{"compound": "trigonal MnNa2F6", "space_group": "No. 162", "system": "↑↓↑↓ spin stacking of (11-20) planes", "method": "DFT-HSE06", "highest spin magnetic moment among all atomic sites [μB]": 2.662, "energy relative to the FM-initialized state [meV per Mn atom]": -0.02}
{"compound": "monoclinic GaCrInF6", "space_group": "No. 5", "method": "DFT-HSE06", "lattice parameter a [Å]": 5.652, "b-axis length [Å]": 9.125, "lattice parameter c [Å]": 6.014, "crystallographic density Dx [g/cc]": 3.754, "conventional unit-cell parameter β [°]": 91.17}
{"compound": "orthorhombic Ag2GeS3", "space_group": "No. 36", "system": "under biaxial strain of +2.4% in the (100) plane, other dimensions fixed", "experiment": "unstrained Ag2GeS3 (Cmc21): smallest direct gap 2.13 eV (powder, UV-vis diffuse reflectance)", "method": "DFT-HSE06", "theoretical minimum direct energy gap [eV]": 1.813, "E_strained − E_unstrained [meV atom⁻¹]": 9.107, "mean in-plane stress (negative in compression) [GPa]": 2.656}
{"compound": "AgBr3", "space_group": "R-3m", "method": "MS0", "theoretical bandgap energy [eV]": 0.69}
{"compound": "trigonal Sn2ZrS6", "space_group": "No. 162", "method": "rev-vdW-DF2", "E_form [eV atom⁻¹]": -0.83}
{"compound": "orthorhombic CClF3", "space_group": "No. 36", "system": "2 GPa", "method": "N12", "theoretical bandgap energy [eV]": 6.94}
{"compound": "LaFeIrSi2", "space_group": "C2", "method": "PET-OMat-S (machine-learned potential)", "K0 [GPa]": 126}
{"compound": "Na2CrO4", "space_group": "R-3", "system": "+0.5% biaxial strain in the (0001) plane", "method": "DFT-HSE06", "theoretical bandgap energy [eV]": 4.41}
{"compound": "orthorhombic Al3Ru5", "space_group": "No. 65", "method": "PET-OMat-S (machine-learned potential)", "remark": "not the ground state", "volume per atom [Å^3/atom]": 13.8}
{"compound": "triclinic SnCaSrGeSe4", "space_group": "No. 2", "method": "PET-OMAD-S (machine-learned potential)", "G_VRH [GPa]": 25.63, "isotropic Young's modulus in the Voigt–Reuss–Hill (VRH) scheme [GPa]": 63.09, "ω_max(Γ) of the simulation cell [cm^-1]": 197.4, "total energy with respect to the P2/m-ordered phase [meV atom⁻¹]": -15.22, "Poisson's ratio from the Hill-averaged bulk and shear moduli": 0.231, "vL (polycrystal) [km/s]": 3.829}
{"compound": "C24H12Br6", "space_group": "P-1", "method": "rVV10", "volume per atom [Å^3/atom]": 13.8}
{"compound": "orthorhombic AuCuY2Mg3", "space_group": "No. 38", "method": "DFT-r2SCAN", "lattice parameter a [Å]": 3.548, "b-axis length [Å]": 4.450, "lattice parameter c [Å]": 20.61, "crystallographic density Dx [g/cc]": 5.218, "⟨dNN⟩ [Å]": 2.881, "shortest Y–neighbor distance in the first coordination shell [Å]": 2.952}
{"compound": "Mg3Hg2S5", "space_group": "I-4m2", "method": "DFT-r2SCAN", "Debye temperature from elastic constants [K]": 236.5}
{"compound": "TiBrI2", "space_group": "Ama2", "system": "+1% uniaxial strain along [010]", "method": "vdW-DF-cx", "remark": "doubtful: the k-mesh, or the interpolation on it, may be too coarse", "magnetic moment [μB per atom]": 0.12}
{"compound": "cubic PdSi2", "space_group": "No. 225", "method": "DFT (LDA)", "theoretical bandgap energy [eV]": 0.00}
{"compound": "tetragonal Al4GaRhSc", "space_group": "No. 123", "method": "MS0", "E_form [eV atom⁻¹]": -0.67}